DFT results

r2SCAN+rVV10 run on Hf2WCr3 [R-3m], Zr substituting for Hf, 25% Zr finished: DOS near EF (about ±0.4 eV) = 0.609 states/eV per atom
GFN1-xTB (tight binding) run on In₃Ga₃AsP₅ [Pm] finished: highest Γ-point phonon frequency of the simulation cell = 370.8 cm^-1, excess enthalpy over a mechanical mixture of Cmmm InGaP₂ and Cmmm InGaAs₂ = -11.31 meV atom⁻¹
PBEsol run on Mg3HgSe2Te2 [Amm2] finished: volume = 30.1 Å³/atom
HSE06+D3(BJ) run on Zr₃O₂Se₃Te [Cm] (remark: doubtful: it includes the strain energy of another functional's geometry) finished: heat of formation = -1.96 eV atom⁻¹
HSE06 run on ThPt₂ [I4/mmm], (001) slab, 21.5 Å film finished: calculated band gap Eg = 0.00 eV [observed: bulk ThPt2 (I4/mmm): band gap 0 eV (metallic, no gap)]
MACE-MPA-0 (machine-learned potential) run on Rh₂Ni [P3̄m1], (101̄0) slab, 4.6 Å film finished: surface energy per unit area = 2.09 J/m^2
PBEsol run on Ag3CuAl3 [I4mm], (110) surface, 10.5 Å film (remark: doubtful: the k-mesh, or the interpolation on it, may be too coarse) finished: work function φ = 4.47 eV
LAK run on BaPb2Zr3O9 [C2] (remark: doubtful: it includes the strain energy of another functional's geometry) finished: excess enthalpy over a mechanical mixture of Amm2 PbZrO₃ and Amm2 BaZrO₃ = 3.615 meV atom⁻¹
PBEsol+SOC run on zircon-type ZrSiO₄, tantalum at the zirconium position, 1 in 8 finished: net μ_spin per cell = 0.977 μ_B, largest single-site spin moment (m_max) = 0.678 μ_B, maximum on-site orbital magnetic moment (absolute value) = 0.220 μ_B
BEEF-vdW run on ZrBrCl [R3m], isolated sheet, 2 layers finished: CBM effective mass = 0.92 mₑ
HSE06 run on Nb₇Rh [R3̄m], neutral rhodium antisite on the niobium site (site 1 of 3), 32-atom cell, Nb-rich (remark: doubtful: it includes the strain energy of another functional's geometry) finished: E_form = 1.09 eV
r2SCAN run on BaMg₆Sn₂ [P4/mmm], lithium at the magnesium position (14-fold site), 1 in 24 finished: lattice constant a = 4.795 Å, lattice constant c = 10.38 Å, mean dopant–neighbour distance over the 14 closest atoms = 3.274 Å, relative change in volume per atom = -0.362 %